First-principles data

When Sr₂Lu₂AgAuS₆ (space group Amm2, No. 38) is calculated with DFT-PBEsol, the cell volume per atom is 21.4 Å^3/atom.

When Fe₆Al₃VSi₂ (space group Cmmm, No. 65) is calculated with DFT-r2SCAN, the DOS within ~0.4 eV of E_F is 0.697 states/eV per atom.

When Mg₂Rh₃In (space group Cmmm, No. 65) (uniaxially strained by -2.25% along [100]) is calculated with DFT-PBEsol, the DOS within ~0.2 eV of E_F is 0.409 states/eV per atom, the strain-induced change in total energy is 4.732 meV/atom and the applied uniaxial stress (σ > 0 for tension) is -4.454 GPa.

We ran DFT-PBEsol on Au2HPS4 (space group P1) and found that its cell volume per atom is 21.7 Å^3/atom.

When VAgZn2 (space group P4/mmm) is calculated with DFT-PBEsol, the DOS within ~0.2 eV of E_F is 0.574 states/eV per atom, the mean Fermi velocity ⟨v_F⟩ is 4.144 10⁵ m/s, the G_H is 49.90 GPa, the modulus of elasticity (Hill average) is 133.4 GPa, the C11 is 234.9 GPa and the C12 is 64.59 GPa.

We ran DFT-r2SCAN on AgCu₂SbTe₄ (space group I4̄2m, No. 121) (ε_biax = -0.75% in the (110) plane) (remark: without LO-TO splitting) and found that its highest phonon wavenumber at q = 0 (without LO–TO splitting) is 175 cm^-1.

When Mo₂SnN (space group R3m, No. 160) is calculated with PET-OMat-S (machine-learned potential), the lowest Γ-point phonon frequency excluding acoustic modes (imaginary reported as negative) is 76.92 cm^-1.

When MnFe₂Pb₃ (space group Cmmm, No. 65) is calculated with DFT-PBEsol, the polycrystalline longitudinal sound velocity is 3.524 km/s, the v_t (polycrystal) is 1.997 km/s and the elastic Debye temperature θ_D is 247.0 K.

When Nowotny–Juza lithium zinc nitride is calculated with DFT-r2SCAN, the computed E_g^dir is 1.065 eV. As measured, LiZnN (F-43m) has a band gap of 1.98 eV (photoacoustic spectroscopy).

We ran r2SCAN+rVV10 on Sc₂S₂Te (space group R3m, No. 160) and found that its cell volume per atom is 23.6 Å^3/atom.

When MgSiSb₂ (space group Cm, No. 8) is calculated with DFT-HSE06 (remark: doubtful), the computed band gap is 0.21 eV.

We ran DFT-HSE06 on Al₂Ga₂PAs₃ (space group Pmm2, No. 25) (remark: without LO-TO splitting) and found that its highest phonon wavenumber at q = 0 (without LO–TO splitting) is 426 cm^-1.

When chalcopyrite silver indium telluride is calculated with DFT-HSE06, the cell volume per atom is 34.2 Å^3/atom. When it is measured, the volume is 33.02 Å³/atom (diffraction).

When Ca₃Ag (space group P6̄m2, No. 187) is calculated with BEEF-vdW, the DOS within ~0.2 eV of E_F is 0.913 states/eV per atom, the G_H is 8.16 GPa, the modulus of elasticity (Hill average) is 21.49 GPa, the C11 is 25.57 GPa, the C12 is 16.39 GPa and the C13 is 12.83 GPa.

We ran MACE-MPA-0 (machine-learned potential) on Ca₂AuGa₃ (space group Cm, No. 8) (uniaxially strained by -0.8% along [001]) (remark: without LO-TO splitting) and found that its highest phonon wavenumber at q = 0 (without LO–TO splitting) is 174 cm^-1.

When NaBiSSe (space group R3m) is calculated with PET-OMAD-S (machine-learned potential), the cell volume per atom is 24.9 Å^3/atom.

We ran DFT-r2SCAN on Na₄AuBr₂Cl (space group P2/m, No. 10) and found that its lowest Γ-point phonon frequency excluding acoustic modes (imaginary reported as negative) is 44.40 cm^-1, its direction-averaged optical dielectric constant is 3.284 and its isotropically averaged refractive index n(λ → ∞) is 1.812.

We ran RS-DDH on LuYTl₂Te₃S (space group Pm, No. 6) and found that its computed band gap is 1.48 eV.

When AgInC₄N₄ (space group P4̄3m, No. 215) is calculated with vdW-DF3-opt2 (remark: doubtful), the conduction-band effective mass is 2.55 m0.

We ran HSE06+D3(BJ) on Hf2Zr2S3Se5 (space group P3m1) and found that its cell volume per atom is 22.8 Å^3/atom.

We ran DFT-PBEsol on LuO (space group P63/mmc) (on the lattice of ScO) (remark: doubtful) and found that its mean Fermi velocity ⟨v_F⟩ is 4.228 10⁵ m/s.

When HfV₂N (space group P4/nmm, No. 129) (using the HfTa₂N cell parameters) is calculated with optB88-vdW, the DOS within ~0.2 eV of E_F is 1.045 states/eV per atom, the near-E_F spin polarization is 14.85 % and the maximum local spin moment is 0.994 μ_B.

We ran DFT-r2SCAN on NaLi₄NBr₂ (space group R3̄m, No. 166) and found that its static relative permittivity is 8.9.

When In2PbBr6 (space group R3) is calculated with DFT-PBEsol, the conduction-band effective mass is 1.02 m0.

When Pd₂B (space group C2/m, No. 12) is calculated with DFT (LDA) (remark: doubtful: it includes the strain energy of another functional's geometry), the formation energy from the elements is -0.19 eV atom⁻¹.

When SrCuSeF (space group P4/nmm, No. 129) (uniaxially strained by -1% along [110]) is calculated with DFT-HSE06 (remark: without LO-TO splitting), the highest phonon wavenumber at q = 0 (without LO–TO splitting) is 303 cm^-1.

When Al2Ga2GeO8 (space group C2/m) is calculated with DFT-r2SCAN, the directionally averaged hole effective mass (harmonic mean) is 3.690 m0, the Γ-point frequency of the computational cell's topmost phonon branch is 887.9 cm^-1 and the ΔH_mix relative to Ga₄GeO₈ (C2/m) and Al₄GeO₈ (C2/m) is 10.78 meV/atom.

We ran optB88-vdW on BaAu₃Ga (space group I4mm, No. 107) (remark: doubtful: it includes the strain energy of another functional's geometry) and found that its formation energy from the elements is -0.61 eV atom⁻¹.

We ran DFT-PBEsol on NaHClBr (space group Cm, No. 8) (remark: without LO-TO splitting) and found that its highest phonon wavenumber at q = 0 (without LO–TO splitting) is 1202 cm^-1.

We ran MS2 on BeCd3SeTe3 (space group Amm2) and found that its computed band gap is 1.20 eV.

When Au₃Ag (space group Pmm2, No. 25) (at 3 GPa) is calculated with DFT-HSE06 (remark: without LO-TO splitting), the highest phonon wavenumber at q = 0 (without LO–TO splitting) is 160 cm^-1.

When Mg2Cl3Br (space group Pmm2) is calculated with HSE06+D3(BJ), the conduction-band effective mass is 0.37 m0.